First-principles data

According to r2SCAN meta-GGA, Ca₅Pt₂Cd (I4/mcm, no. 140) has a mean atomic volume of 28 Å³ per atom.
According to HSE06 hybrid DFT, Na₅CuO₂Se (P4/mmm, no. 123) has a calculated E_g (direct) of 3.22 eV.
According to HSEsol, paraelectric SbSI has a calculated E_g (direct) of 2.34 eV, a calculated band gap including spin-orbit coupling of 1.99 eV, a ρ_calc of 5.28 g cm⁻³ and an E_compound − E_competing phases of -33 meV/atom. When it is measured, the smallest direct gap is 1.88 eV (paraelectric, along c, 298 K, E parallel to c, absorption edge), the band gap is 1.89 eV (paraelectric orthorhombic Pnma, single crystal, 300 K, optical absorption spectroscopy) and the density is 5.33 g/cm³ (308 K, X-ray).
At the r2SCAN meta-GGA level, SrZnOS (P63mc) shows an O-p weight at the VB edge of 28 %.
According to r2SCAN meta-GGA, Cs₂SbCl₆ (P4/mmm, no. 123) has a mean atomic volume of 32 Å³ per atom.
According to r2SCAN+U, CaLaFe₂O₆ (R3̄, no. 148) (remark: the magnetic order is undecided) has a total magnetic moment per atom of 0.4 Bohr magnetons per atom.
At the r2SCAN meta-GGA level, Zr₃Zn(111) (Pm3̄m, no. 221) shows a surface formation energy of 1.7 J/m².
At the r2SCAN meta-GGA level, UHf₂ZrN₄ (P3̄m1, no. 164) shows a largest atom-resolved magnetic moment of 1.67 μB, a μ_0M of 0.25 T, a spin polarization ratio at the Fermi energy (absolute value) of 56 % and a FM stabilisation energy against the most favourable competing order of 10 meV per magnetic atom.